With PBE, we obtain for 3R-CaSi2(10-11) surface (12.9 Å film) (remark: doubtful: it includes the strain energy of another functional's geometry) a surface energy of 0.9 J/m2.
Calculations on Mo3Nb2HfN6 (P-62m, No. 189) with PBEsol yield a longitudinal speed of sound in a polycrystal of 7.888 km/s, a transverse speed of sound in a polycrystal of 4.517 km/s and an elastic Debye temperature of 684.2 K.
Calculations on SrZrAg2Ga2 (Imm2) with PBE yield a lowest optical phonon at the zone centre (negative if imaginary) of 53.14 cm⁻¹.
With PBE, we obtain for an ultrathin sheet of GeP a formation energy of 0.0 eV/atom.
With SevenNet-l3i5 (machine-learned potential), we obtain for Al3Ga3As2P4 (Cm, No. 8) a shear modulus (Hill average) of 36.97 GPa, a Young's modulus (Hill average) of 95.06 GPa, a highest zone-centre vibration of the computed cell of 401.3 cm⁻¹, an energy of mixing from GaAlAs2 and GaAlP2 in the P1 structure of 2.700 meV/atom, a Poisson's ratio (Hill average) of 0.286 and a Vickers hardness (empirical estimate) of 5.583 GPa.
With HSE06@PBE, we obtain for the (110) surface of zinc-blende InP (F-43m) (6.2 Å film) an electron affinity of 4.4 eV. As measured, the (110) surface of InP (F-43m) has an electron affinity of 4.4 eV ((110) face, derived from the photoelectric threshold).
Calculations on AuScGe(100) surface (P4/nmm, No. 129) (7.1 Å film) with PBEsol (remark: doubtful: it includes the strain energy of another functional's geometry) yield a surface energy of 1.0 J/m2.
With PBEsol, we obtain for TiWAl (Fmm2) a lattice constant a of 4.611 Å, a lattice constant b of 13.96 Å, a lattice constant c of 8.748 Å, a density of 9.154 g/cm³, a mean distance to the nearest neighbour of 2.674 Å and a shortest distance between two atoms of 2.607 Å.